Computed values

r2SCAN meta-GGA run on HgZnSTe (space group R3m, rhombohedral) finished: V/N = 27 A^3/atom
MACE-MPA-0+D3(BJ) (machine-learned potential) run on Ba2YNbO6 (space group P4/mmm) finished: V/N = 15 A^3/atom; vs expt.: Ba2YNbO6 (Fm-3m): volume = 14.99 Å³/atom (diffraction)
r2SCAN meta-GGA run on PdAu2Sn (space group P3m1, trigonal), at 8 GPa finished: V/N = 18 A^3/atom
DFT-LDA run on Tl3Pb (space group P63/mmc) finished: V/N = 28 A^3/atom
GGA-PBE run on rock-salt LiCl (space group Fm-3m, cubic), +2% biaxial strain in the (111) plane finished: V/N = 18 A^3/atom; vs expt.: unstrained LiCl (Fm-3m): volume = 17.00 Å³/atom (diffraction)
GGA-PBE run on cubic perovskite PbZrO3 finished: V/N = 15 A^3/atom; vs expt.: PbZrO3 (Pbam): volume = 14.25 Å³/atom (300 K, diffraction)
GGA-PBE run on wurtzite GaN (space group P6_3mc, hexagonal) finished: V/N = 12 A^3/atom; vs expt.: volume = 11.52 Å³/atom (diffraction)
SCAN run on AlN (space group Fm-3m) finished: V/N = 8 A^3/atom; vs expt.: AlN (P63mc): volume = 10.43 Å³/atom (diffraction)
GGA-PBEsol run on Ge2ZrTiO6 (space group P4/mmm, tetragonal), at 6 GPa finished: V/N = 12 A^3/atom
SevenNet-0 (machine-learned potential) run on Bi2TaOsO8 (space group I-4, tetragonal) finished: V/N = 14 A^3/atom
GGA-PBEsol run on Sr3AlNbO7 (space group I4mm, tetragonal), -0.5% biaxial strain in the (001) plane finished: V/N = 13 A^3/atom
GGA-PBEsol run on InAlSb2 (space group P3m1, trigonal), P3m1 order with 33% unlike pairs finished: V/N = 32 A^3/atom
PET-OMAD-S (machine-learned potential) run on Ga2AlP3 (space group C222), +3% biaxial strain in the (010) plane finished: V/N = 21 A^3/atom
GGA-PBEsol run on In4Se (space group P-42_1c, tetragonal) finished: V/N = 25 A^3/atom
GGA-PBEsol run on MnPtGa (space group P63/mmc) finished: V/N = 14 A^3/atom; vs expt.: volume = 15.08 Å³/atom (diffraction)
WC run on Pd2Ni2GeSi3 (space group Pm, monoclinic), +3% biaxial strain in the (001) plane finished: V/N = 14 A^3/atom